According to PBE, VPtNi (space group Imm2) has an enthalpy of formation of -0.44 eV/atom.
According to PET-OMat-S (machine-learned potential), a sheet of Sn3PtS2Se6 has an enthalpy of formation of -0.37 eV/atom.
According to PET-OMAD-S (machine-learned potential), Li3VS4 (space group P-43m) has an enthalpy of formation of -1.09 eV/atom.
According to revPBE, Ni$_{2}$GeSi (space group Pmn2$_{1}$) (remark: doubtful: it includes the strain energy of another functional's geometry) has an enthalpy of formation of -0.36 eV/atom.
According to PET-MAD-S 1.6 (machine-learned potential), TiV$_{2}$H$_{4}$ (space group I4$_{1}$/a) has an enthalpy of formation of -0.27 eV/atom.
According to vdW-DF2, WMoSe$_{3}$Te (space group C2/m) (remark: doubtful: it includes the strain energy of another functional's geometry) has an enthalpy of formation of -0.21 eV/atom.
According to r2SCAN, Ti$_{2}$SiGe (space group Pmma) has an enthalpy of formation of -0.45 eV/atom.
At the PET-OMat-S (machine-learned potential) level, CoAl$_{5}$ (space group P2/m) shows an enthalpy of formation of -0.12 eV/atom.
According to PBE, AgCoAl (space group I4mm) (remark: doubtful: it includes the strain energy of another functional's geometry) has an enthalpy of formation of -0.05 eV/atom.
At the PET-OMat-S (machine-learned potential) level, indium bismuthide (space group P4/nmm) shows an enthalpy of formation of 0.02 eV/atom.
At the PET-OMat-S+D3(BJ) (machine-learned potential) level, Mg$_{2}$SnZn$_{3}$S$_{3}$Se$_{3}$ (space group P31m) shows an enthalpy of formation of -0.79 eV/atom.
According to r2SCAN, La$_{2}$GaAl$_{2}$As (space group Imm2) (remark: doubtful: it includes the strain energy of another functional's geometry) has an enthalpy of formation of -0.85 eV/atom.
According to PBE+D3, a free-standing 2D crystal of α-gallium telluride (1 layer) (remark: doubtful: it includes the strain energy of another functional's geometry) has an enthalpy of formation of -0.32 eV/atom.
According to PW91, cubic scandium nitride (remark: doubtful: it includes the strain energy of another functional's geometry) has an enthalpy of formation of -2.22 eV/atom. Experiment gives it a formation enthalpy of -284.5 kJ/mol (single crystal, 298 K).
According to r2SCAN, Sc$_{4}$Au$_{4}$Sn$_{3}$Ge (space group P-43m) has an enthalpy of formation of -0.84 eV/atom.
According to LDA, HfZr$_{3}$NbN$_{5}$ (space group Imm2) (remark: doubtful: it includes the strain energy of another functional's geometry) has an enthalpy of formation of -2.01 eV/atom.
At the r2SCAN+D3(BJ) level, In$_{2}$SSe (space group Cm) (remark: doubtful: it includes the strain energy of another functional's geometry) shows an enthalpy of formation of -0.70 eV/atom.
According to PBE, Sb$_{4}$Sn$_{3}$Ge$_{5}$ (space group P2) has an enthalpy of formation of 0.17 eV/atom.
At the PBE level, BaCd$_{2}$P$_{2}$ (space group P-3m1) shows an enthalpy of formation of -0.62 eV/atom.
At the rSCAN level, Hf$_{5}$TiMo$_{2}$N$_{4}$ (space group C2) (remark: doubtful: it includes the strain energy of another functional's geometry) shows an enthalpy of formation of -1.16 eV/atom.
According to PBEsol, In6P2As3Sb (space group Cm) (remark: doubtful: it includes the strain energy of another functional's geometry) has an enthalpy of formation of -0.15 eV/atom.
According to PBEsol, fergusonite YNbO4 (space group C2/c) has an enthalpy of formation of -3.25 eV/atom.
According to PBEsol, YSc$_{2}$InN$_{4}$ (space group R-3m) has an enthalpy of formation of -1.45 eV/atom.
At the vdW-DF-cx level, Sc4AlInN6 (space group Cm) shows an enthalpy of formation of -1.80 eV/atom.
According to PBE+D3(BJ), 1T-titanium ditelluride has an enthalpy of formation of -0.71 eV/atom. As measured, it has a formation enthalpy of -50.9 kcal/mol.
At the PET-MAD-S 1.6 (machine-learned potential) level, CsSrBrCl2 (space group P4mm) shows an enthalpy of formation of -2.56 eV/atom.
According to SCAN, a free-standing 2D crystal of ScSbSe$_{2}$Te (space group R3m) (1 layer) (remark: doubtful: it includes the strain energy of another functional's geometry) has an enthalpy of formation of -0.96 eV/atom.
According to PBEsol, ZrTiSi$_{2}$ (space group Pmn2$_{1}$) has an enthalpy of formation of -0.92 eV/atom.
At the SevenNet-l3i5 (machine-learned potential) level, Ruddlesden–Popper cesium tetrachlorocadmate shows an enthalpy of formation of -1.68 eV/atom. Experimentally, it has a formation enthalpy of -1326 kJ/mol, or -1.963 eV/atom (powder, 298.1 K, solution calorimetry).
According to PBEsol, KRbHfCl$_{6}$ (space group F-43m) has an enthalpy of formation of -2.21 eV/atom.
According to LDA, a sheet of Pb2Sn2SeS5 has an enthalpy of formation of -0.38 eV/atom.
At the BLYP level, Ta$_{2}$NbC$_{3}$ (space group P-3m1) (remark: doubtful: it includes the strain energy of another functional's geometry) shows an enthalpy of formation of -0.61 eV/atom.